How well do first-principles methods describe C15 NpIr2?

### Volume
| source | value | notes |
|---|---|---|
| expt. | 17.46 Å³/atom | diffraction |
| r²SCAN | 18.07 Å³/atom | calculated |
| PET-OMat-S (machine-learned potential) | 17.91 Å³/atom | calculated |
| LDA | 16.9 Å³/atom | calculated |
| GGA-PBEsol | 17.23 Å³/atom | calculated |
| HSE | 18.07 Å³/atom | calculated |

### Lattice constant a
| source | value | notes |
|---|---|---|
| expt. | 7.483 Å | diffraction |
| GGA-PBEsol | 7.45 Å | calculated |

### Band gap
| source | value | notes |
|---|---|---|
| expt. | 0 eV | a metal, no gap |
| HSE12s | 0.00 eV | calculated |
| PBEsol+SOC | 0.00 eV | calculated |
| r²SCAN | 0.00 eV | calculated |
| HSE | 0.00 eV | calculated |
| LDA | 0.00 eV | calculated |
| GGA-PBEsol | 0.00 eV | calculated |